Calculations on hexagonal KGaSiO4 (P6_3) with LDA yield a theoretical band gap of 4.04 eV.
With r2SCAN, we obtain for In4GaAlN6 (Cm) (-3.6% uniaxial strain along [100], other dimensions held) a mean distance to the nearest neighbour of 1.973 Å, a shortest distance from Ga to its first shell of neighbours of 1.925 Å and a longest distance from Ga to its first shell of neighbours of 1.950 Å.
With WC, we obtain for monoclinic HgMnTe2 (Cm) a largest spin moment on one atom of 3.989 μB.
With PBE, we obtain for rhombohedral PbSi4C5 (R3m) a mean electron mass of 0.37 electron masses.
With r2SCAN, we obtain for monoclinic Te (C2/m) a mean Fermi velocity of 5.580 10⁵ m/s.
With WC, we obtain for tetragonal Ba2ZrSnO6 (P4/mmm) (remark: doubtful: it includes the strain energy of another functional's geometry) an energy of formation of -2.91 eV per atom.
With WC, we obtain for cubic ScAg2Mg (Fm-3m) (-1.2% (110) biaxial strain) a density of states within about 0.2 eV of the Fermi level of 0.663 states/eV per atom and a mean Fermi velocity of 5.192 10⁵ m/s.
Calculations on orthorhombic HgCdSeTe (Pmm2) (cell parameters taken from HgZnSeTe) with PBEsol yield a mean distance to the nearest neighbour of 2.604 Å and a mean distance from the Cd site to its 4 nearest neighbours of 2.630 Å.
With MACE-MPA-0 (machine-learned potential), we obtain for orthorhombic EuZnSi (Immm) a shear modulus (Hill average) of 34.91 GPa, a Young's modulus (Hill average) of 86.07 GPa, a Poisson's ratio (Hill average) of 0.233, a longitudinal speed of sound in a polycrystal of 4.060 km/s, a transverse speed of sound in a polycrystal of 2.396 km/s and an elastic Debye temperature of 280.6 K.
With PBE, we obtain for rhombohedral Mg3Zn4O7 (R3m) (R3m-ordered, unlike-pair fraction 43%) a theoretical smallest direct gap of 1.347 eV.
Calculations on cubic RhO2 (Fm-3m) with PBEsol yield a volume of 9.5 Å³ per atom.
Calculations on Si5GeN8 (Pm) (-2.4% biaxial strain in the (100) plane, other dimensions held) with PBEsol yield a mean distance to the nearest neighbour of 1.716 Å, a shortest distance from Ge to its first shell of neighbours of 1.768 Å and a longest distance from Ge to its first shell of neighbours of 1.812 Å.
Calculations on tetragonal BaCa2PAs (P4mm) with r2SCAN yield a theoretical smallest direct gap of 2.260 eV.
With PBE, we obtain for rhombohedral Mg4Zn3O7 (R-3m) a hole mass (harmonic mean over directions) of 1.286 m_e.
With SevenNet-0+D3(BJ) (machine-learned potential), we obtain for hexagonal Ga2SeS (P-6m2) a bulk modulus of 27 GPa.
Calculations on tetragonal Fe2CoPt5Ni2 (P4mm) (+1% biaxial (100) strain at constant perpendicular cell length) with PET-OMat-S (machine-learned potential) yield an energy relative to the unstrained cell of 3.778 meV/atom and a mean in-plane stress, positive in tension of 4.344 GPa.
Calculations on hexagonal ZnSe with GW (G₀W₀@PBEsol) yield a theoretical band gap of 2.37 eV. Experiment gives it a band gap of 2.8 eV (wurtzite).
Calculations on trigonal NiCuAl3 (P-3m1) with EAM (force field) yield a volume of 15.9 Å³ per atom.
Calculations on CuO (P42/mmc) (+3% biaxial strain in the (100) plane) with SevenNet-0 (machine-learned potential) yield an energy relative to the unstrained cell of 13.84 meV/atom and a mean in-plane stress, positive in tension of 6.759 GPa.
With PBEsol, we obtain for HfZrN2 (P4/mmm) a lowest optical phonon at the zone centre (negative if imaginary) of 176.6 cm⁻¹.
Calculations on orthorhombic ScSn2BiO6 (Imm2) (-1.5% (001) biaxial strain) with PBE yield a theoretical band gap of 0.33 eV.
With AM05, we obtain for perovskite RbMnF3 (Pm-3m) (remark: doubtful) a hole mass (harmonic mean over directions) of 2.969 m_e.
Calculations on Fe3N4 (Fd-3m) with PBE+U yield a net moment of 0.41 μB per atom.
Calculations on cubic MnPd3 (Pm-3m) with optB88-vdW yield a volume of 15.0 Å³ per atom. When MnPd3 (I4/mmm) is measured, the volume is 14.83 Å³/atom (diffraction).
Calculations on Al6MoO12 (R-3) (+2.25% shear strain between [11-20] and [1-100]) with LDA (remark: doubtful) yield a hole mass (harmonic mean over directions) of 0.999 m_e.
With PBE, we obtain for GaAlO3 (Cm) (+1% uniaxial strain along [010]) a lattice constant a of 12.16 Å, a lattice constant b of 3.042 Å, a lattice constant c of 5.774 Å, a density of 4.634 g/cm³, a mean distance to the nearest neighbour of 1.844 Å and a shortest distance from O to its first shell of neighbours of 1.790 Å.
With PBE, we obtain for a 2D slab of Hf3Se5Te (-2.4% in-plane biaxial strain) an energy relative to the unstrained cell of 12.03 meV/atom and a mean in-plane stress, positive in tension of -1.872 N/m.
With AM05, we obtain for Ba2LaNbO6 (C2/m) (-0.75% biaxial strain in the (010) plane) a mean electron mass of 0.75 electron masses.
With r2SCAN, we obtain for Si4GeSn3 (Cm) (-1.5% biaxial strain in the (001) plane) a volume of 25.1 Å³ per atom.
With PBE, we obtain for cubic KNaSbNbO6 (F-43m) (+3% biaxial (110) strain at constant perpendicular cell length) (remark: doubtful) a hole mass (harmonic mean over directions) of 1.531 m_e.
Calculations on paraelectric CsH2PO4 (-3% [001] uniaxial strain) with r2SCAN yield a volume of 14.3 Å³ per atom. When unstrained CsH2PO4 (P21/m) is measured, the volume is 14.67 Å³/atom (diffraction).
Calculations on orthorhombic In2O3 (Pbcn) (-2.4% [001] uniaxial strain) with PBEsol yield a lattice constant a of 8.056 Å, a lattice constant b of 5.560 Å, a lattice constant c of 5.480 Å, a density of 7.512 g/cm³, a mean distance to the nearest neighbour of 2.135 Å and a shortest distance from In to its first shell of neighbours of 2.122 Å. Experimentally, In2O3 (Pbcn) has a = 7.929, b = 5.482, c = 5.59 Å (powder, on the paper's own axes). Experimentally, unstrained In2O3 (cubic, Ia-3) has a density of 7.18 g/cm³ (298 K).